Computed values

When YScInN<sub>3</sub> [No. 156] (-0.8% (11-20) biaxial strain) is calculated with MACE-MPA-0 (machine-learned potential), the volume is 13 Å³/atom.

When LuAlO<sub>3</sub> [No. 155] is calculated with DFT-LDA, the volume is 11 Å³/atom.

When TiMn<sub>2</sub> Laves phase is calculated with SevenNet-0 (machine-learned potential), the volume is 13 Å³/atom. Measurements on TiMn2 (P63/mmc) find a volume of 13.27 Å³/atom (diffraction).

When ordered Si<sub>0.5</sub>Ge<sub>0.5</sub> [No. 8] is calculated with GFN1-xTB (tight binding), the volume is 23 Å³/atom.

When W2Re2S4TeSe3 [Pm] (at 1.5 GPa) is calculated with PBE+D3(BJ), the volume is 18 Å³/atom.

We ran GFN1-xTB (tight binding) on PtPb<sub>3</sub>Se<sub>2</sub>Te<sub>2</sub> [No. 6] (remark: doubtful: it relaxed to a cell whose proportions differ from the given one's by over 8%) and found that its volume is 26 Å³/atom.

We ran GGA-PBE on HfO2 [P42/nmc] (at 5 GPa) and found that its volume is 11 Å³/atom. Measurements on HfO2 (P21/c) at ambient pressure find a volume of 11.53 Å³/atom (diffraction).

We ran GGA-PBEsol on CoAgAl [No. 156] and found that its volume is 14 Å³/atom.